Computed values

Crystal & Space group & System & Theory & Volume [Å^3/atom] & observed \\
\hline
Pt$_2$Ta$_5$Ti & P$\bar{4}$m2 & - & SG4 & 16.7 & - \\
dimagnesium silicate & P$\bar{3}$m1 & biaxially strained by +1% in the (0001) plane & DFT (PBEsol) & 10.6 & unstrained Mg2SiO4 (Pnma): volume 10.34 Å³/atom (diffraction) \\